Calculated properties

DFT-r2SCAN gives A15 Nb₃Ga (space group Pm3̄n, cubic) a V/N of 17 Å^3/atom. Experimentally, it has a volume of 17.21 Å³/atom (diffraction).
PET-OMat-S+D3(BJ) (machine-learned potential) gives Ga₂AlBN₄ (space group P4̄2m, tetragonal) (+2.25% biaxial strain in the (001) plane) a V/N of 10 Å^3/atom.
rigid-ion Morse (force field) predicts that β-cristobalite SiO₂ (space group I4̄2d, tetragonal) (remark: doubtful) has a V/N of 17 Å^3/atom. Measurements on SiO2 (P3221) find a volume of 12.58 Å³/atom (298 K, diffraction).
DFT-PBE gives chalcopyrite CuInS₂ a V/N of 22 Å^3/atom. In the lab, it shows a volume of 21.04 Å³/atom (diffraction).
DFT-r2SCAN predicts that Nb (space group Im3̄m, cubic) (at 2 GPa) has a V/N of 18 Å^3/atom. Measurements on Nb (Im-3m) at ambient pressure find a volume of 18.07 Å³/atom (diffraction).
SCAN gives Cu (space group Fm3̄m, cubic) (at 1.5 GPa) a V/N of 11 Å^3/atom. In the lab, Cu (Fm-3m) at ambient pressure shows a volume of 11.79 Å³/atom (293 K, diffraction).
optB88-vdW gives InAlP2 (space group P-4m2) a V/N of 24 Å^3/atom.
DFT-PBEsol predicts that PbBr₂ (space group Fm3̄m, cubic) has a V/N of 32 Å^3/atom. Experimentally, PbBr2 (Pnma) has a volume of 30.32 Å³/atom (diffraction).
DFT-PBE gives rock salt KBr (space group Fm3̄m, cubic) (at 6 GPa) a V/N of 29 Å^3/atom. As measured, KBr (Fm-3m) at ambient pressure has a volume of 35.94 Å³/atom (diffraction).
DFT-PBEsol predicts that B1 SiC has a V/N of 8 Å^3/atom. In the lab, SiC (R3m) shows a volume of 10.33 Å³/atom (diffraction).
DFT-PBE predicts that CaF2 (space group Fm-3m) (at 16 GPa) has a V/N of 12 Å^3/atom. Measurements on CaF2 (Fm-3m) at ambient pressure find a volume of 13.59 Å³/atom (298 K, diffraction).
DFT-r2SCAN gives Ti₂Li (space group P6₃/mmc, hexagonal) (remark: doubtful: it relaxed to a cell whose proportions differ from the given one's by over 8%) a V/N of 17 Å^3/atom.
PBEsol+D3(BJ) gives L10 AuCu (space group P4/mmm, tetragonal) a V/N of 14 Å^3/atom. Measurements on it find a volume of 14.39 Å³/atom (diffraction).
DFT-r2SCAN gives RuB2-type OsB₂ (+2.4% biaxial strain in the (010) plane) a V/N of 9 Å^3/atom. In experiments on unstrained OsB2 (Pmmn), the volume is 9.18 Å³/atom (diffraction).
LAK gives CuAu-ordered InGaP2 (space group P-4m2) a V/N of 24 Å^3/atom.
revPBE gives WC-type NbN (space group P6̄m2, hexagonal) (-2% biaxial strain in the (11-20) plane) a V/N of 11 Å^3/atom. In experiments on unstrained NbN (P-6m2), the volume is 10.44 Å³/atom (diffraction).